rhombohedral ScSbSe₂Te in R3m, no. 160 was studied in PBE+D3(BJ), where its calculated electronic band gap equals 0.00 eV.

Within MACE-MPA-0 (machine-learned potential), In2PSb in P-4m2 (remark: without LO-TO splitting) is found to have a highest Γ-point phonon frequency of 272 cm⁻¹.

Within r2SCAN, calcite-type GaBO₃ in R3̄c, no. 167 (biaxial ε∥ = +3%, (101̄0) plane) is found to have an energy relative to the unstrained structure of 17.65 meV atom⁻¹ and a mean in-plane stress (negative in compression) of 10.31 GPa.

orthorhombic NiZnGeO₄ in Pnma, no. 62 was studied in PBE+U, where its lattice parameter along the a axis equals 10.42 Å, its cell parameter along the b axis equals 6.082 Å and its c equals 4.989 Å.

rhombohedral PbSnSSe in R3m, no. 160 (+4.5% [11̄00]/[0001] shear strain) was studied in PBE, where its mean nearest-neighbor separation equals 2.878 Å, its shortest center-to-vertex distance in the S coordination polyhedron equals 2.842 Å and its maximum first-shell bond length around sulfur equals 3.142 Å.

costibite (CoSbS) ((100) biaxial strain, ε∥ = -3%, ε⊥ = 0) was studied in PBEsol, where its calculated electronic band gap equals 0.00 eV. In the lab, unstrained CoSbS (pararammelsbergite type, Pbca) shows a band gap of 0.5 eV (thermal gap, from data above 600 K, resistivity vs temperature).

Within PET-OMat-S (machine-learned potential), tetragonal Be₂Cd₃S₄Te in I4̄m2, no. 119 (remark: without LO-TO splitting) is found to have a highest Γ-point phonon frequency of 517 cm⁻¹.

Within PBEsol0, InAs (biaxial ε∥ = -2%, (001) plane) is found to have a calculated electronic band gap of 0.33 eV. As measured, unstrained InAs (cubic, F-43m) has a band gap of 0.36 eV (300 K).

Within rev-vdW-DF2, hexagonal ordered W₀.₅Mo₀.₅PI in P6̄m2, no. 187 (constrained to the WMoAs₂I₂ lattice) is found to have a mean nearest-neighbor separation of 2.640 Å and an average distance from the P site to its 3 nearest neighbors of 2.454 Å.

orthorhombic NbWTa₂Ge₈ in Pmmm, no. 47 was studied in MS2 (remark: doubtful: it includes the strain energy of another functional's geometry), where its ΔEf equals -0.28 eV atom⁻¹.

tetragonal Fe₂IrNi₅ in I4/mmm, no. 139 (pressure: 8 GPa) was studied in PBE, where its change in cell volume equals -3.492 %.

trigonal InAl₂N₃ in P3m1, no. 156 (biaxial ε∥ = -1.5%, (0001) plane) was studied in PBEsol, where its energy relative to the unstrained structure equals 6.705 meV atom⁻¹ and its mean in-plane stress (negative in compression) equals -5.912 GPa.

Within PBEsol, 2H-ZnSe is found to have a wavenumber of the lowest-lying optical phonon at the Brillouin zone centre (negative if imaginary) of 53.30 cm⁻¹.

Within Stillinger-Weber (force field), tetragonal ordered ZnS₀.₅Te₀.₅ in P4̄m2, no. 115 ((110) biaxial strain, ε∥ = -2.25%, ε⊥ = 0) (remark: without LO-TO splitting) is found to have a highest Γ-point phonon frequency of 442 cm⁻¹.

Within PBE, MnP-type FeP in Pnma is found to have a maximum first-shell bond length around phosphorus of 2.609 Å.

Within MACE-MPA-0 (machine-learned potential), tetragonal ordered Zr₀.₅Ti₀.₅O₂ in P4̄m2, no. 115 is found to have a volume of 11.1 Å^3/atom.

Within LDA, monoclinic FeCr₂Se₄ in C2/m, no. 12 (biaxial ε∥ = -3%, (010) plane) is found to have a lattice parameter along the a axis of 11.75 Å, a cell parameter along the b axis of 3.339 Å, a c of 5.731 Å, a mass per unit volume of 7.797 g cm⁻³, a mean nearest-neighbor separation of 2.313 Å and a shortest center-to-vertex distance in the Se coordination polyhedron of 2.290 Å. In the lab, unstrained FeCr2Se4 (monoclinic, NiAs-related, C2/m) shows a density of 5.71 g/cm³ (X-ray).

monoclinic Mo₆C₅ in C2/m, no. 12 (biaxial ε∥ = -0.8%, (001) plane) was studied in LAK, where its density of states within about 0.4 eV of the Fermi energy equals 0.581 states/eV per atom, its energy relative to the unstrained structure equals 1.387 meV atom⁻¹ and its mean in-plane stress (negative in compression) equals -2.501 GPa.

Ga4N3Sb in P3m1 was studied in PBEsol, where its density of states within about 0.2 eV of the Fermi energy equals 0.148 states/eV per atom.

cubic Ba₂YNbO₆ in Fm3̄m, no. 225 (biaxial ε∥ = +1.5%, (001) plane) was studied in HSE06@PBE, where its calculated electronic band gap equals 4.77 eV. Experimentally, unstrained Ba2YNbO6 (Fm-3m) has a band gap of 3.8 eV (powder, diffuse reflectance).

Within PBE, monoclinic Ti₃AlN₄ in C2/m, no. 12 is found to have a mass per unit volume of 5.034 g cm⁻³, a mean nearest-neighbor separation of 2.064 Å, a lattice parameter along the a axis of 9.902 Å, a cell parameter along the b axis of 2.957 Å, a c of 5.179 Å and an angle β between the conventional lattice vectors a and c of 99.61 degrees.

CSi3 in Pmn21 was studied in PBE, where its calculated electronic band gap equals 0.00 eV.

orthorhombic BaSrMn₂O₅ in Pmc2₁, no. 26 (ferromagnetic) was studied in revPBE, where its net magnetization equals 0.89 μB per atom.

BaPbTi2O6 in Amm2 was studied in PBEsol (remark: doubtful), where its average electron effective mass equals 0.78 m_e.